| Crystal | Space group | Case | Method | Remark | Result | observed |
|---|---|---|---|---|---|---|
| calomel (mercury(I) chloride) | - | - | LDA | - | electron effective mass 0.51 electron masses | - |
| chalcopyrite cadmium germanium arsenide | #122 | -0.75% biaxial strain in the (001) plane | GGA-PBEsol | - | volume 24.8 Å³ per atom | - |
| LuAl3O6 | R3 | +1.6% uniaxial strain along [1-100], other dimensions held | GGA-PBE | - | energy relative to the unstrained cell 2.797 meV/atom; uniaxial stress, positive in tension 5.579 GPa | - |
| fluorite-type cobalt disilicide | - | -2.25% biaxial strain in the (111) plane | GFN1-xTB (tight binding) | - | volume 13.4 Å³ per atom | unstrained CoSi2 (Fm-3m): volume = 12.87 Å³/atom (diffraction) |
| rodolicoite (ferric phosphate) | - | - | GGA-PBE | not the ground state; doubtful | hole mass (harmonic mean over directions) 3.683 m_e | - |
| hafnium zirconium titanium nitride HfZr₃Ti₂N₆ | #164 | +2% uniaxial strain along [11-20] | GGA-PBEsol | - | lattice constant a 3.146 Å; lattice constant c 15.24 Å; density 7.940 g/cm³; mean distance to the nearest neighbour 2.188 Å; shortest distance from N to its first shell of neighbours 2.141 Å; longest distance from N to its first shell of neighbours 2.292 Å | - |
| indium scandium nitride InScN₂ | #156 | +2% biaxial strain in the (0001) plane, other dimensions held | GGA-PBEsol | - | mean distance to the nearest neighbour 2.136 Å; shortest distance from N to its first shell of neighbours 2.111 Å; longest distance from N to its first shell of neighbours 2.202 Å | - |
| B1 Ga1 P2 | #156 | +1% biaxial strain in the (0001) plane | GGA-PBEsol | - | energy relative to the unstrained cell 2.458 meV/atom; mean in-plane stress, positive in tension 2.481 GPa | - |
| Ge1 Ni2 Pt2 Si3 | #6 | - | PW91 | - | density of states within about 0.2 eV of the Fermi level 0.338 states/eV per atom | - |
| C1 Si2 | #156 | - | r²SCAN | - | density of states within about 0.2 eV of the Fermi level 0.173 states/eV per atom | - |
| cadmium mercury telluride CdHgTe₂ | #115 | - | GGA-PBEsol | - | lattice constant a 4.607 Å; lattice constant c 6.488 Å; density 6.851 g/cm³; mean distance to the nearest neighbour 2.815 Å; shortest distance from Hg to its first shell of neighbours 2.822 Å; longest distance from Hg to its first shell of neighbours 2.822 Å | - |
| barium zirconium titanium telluride Ba₂ZrTiTe₆ | #164 | - | GGA-PBEsol | - | density 6.202 g/cm³; mean distance to the nearest neighbour 2.975 Å; lattice constant a 7.568 Å; lattice constant c 6.366 Å; mean distance from the Te site to its 2 nearest neighbours 2.816 Å | - |